Simulation summary

Crystal & Symmetry & Functional & Volume [Å3/atom] & experiment \\
\hline
Ga$_{3}$Hf$_{5}$ & P6$_{3}$/mcm, hexagonal & r2SCAN & 19.5 & volume 19.48 Å³/atom (diffraction) \\
CuN$_{16}$Sc$_{7}$Zr$_{8}$ & P-3m1, trigonal & r2SCAN & 12.0 & - \\
I$_{2}$Nb$_{40}$Rb$_{2}$Sb$_{11}$Te$_{4}$ & Imm2, orthorhombic & r²SCAN+rVV10 & 21.5 & - \\
La$_{3}$O$_{8}$ & Cm, monoclinic & r2SCAN & 14.3 & - \\
Fe2MnGa & P4/nmm & r2SCAN & 13.3 & - \\
K4CuCl5 & Cmcm & r2SCAN & 28.7 & - \\
CeO$_{4}$Th & Cmmm, orthorhombic & HSE06 & 16.3 & - \\
Ba$_{3}$O$_{5}$Ti & P4/ncc, tetragonal & r2SCAN & 17.9 & - \\
CdI2-type manganous iodide & - & r²SCAN+rVV10 & 33.6 & - \\
cupric bisulfate (Cu(HSO$_{4}$)$_{2}$) & P2$_{1}$/c, monoclinic & r²SCAN+U+rVV10 & 10.8 & - \\
As$_{12}$Ga$_{23}$P$_{11}$Si$_{2}$ & P3m1, trigonal & HSE06 & 21.7 & - \\
SnGe3(SeO3)8 & R-3 & r²SCAN+rVV10 & 13.4 & - \\
MoO$_{8}$V$_{2}$ & P2$_{1}$/m, monoclinic & r²SCAN+U & 13.3 & MoO8V2 (Cmm2): volume 13.18 Å³/atom (diffraction) \\
TaMoTe3I & Pmna & r²SCAN+rVV10 & 26.8 & - \\
AsO$_{6}$ScSr$_{2}$ & Fm-3m, cubic & r2SCAN & 11.9 & - \\
K3SiS3 & C2/m & HSE06 & 27.9 & - \\